Compound; Space group; System; Functional; Remark; Result; experiment
tetragonal InN; P42/mnm; -1.5% biaxial strain in the (001) plane; HSE06; -; volume 15.9 Å³ per atom; unstrained InN (P63mc): volume 15.39 Å³/atom (diffraction)
Y3TiSn2N2; P3m1; -; HSE06; -; calculated band gap 0.00 eV; -
tetragonal Ag2Ni5; I4/mmm; -; HSE06; doubtful: the cell isn't fully relaxed; formation energy 0.09 eV per atom; -
cubic Fe3PtO; Pm-3m; spins parallel; HSE06; -; largest spin moment on one atom 3.277 μB; -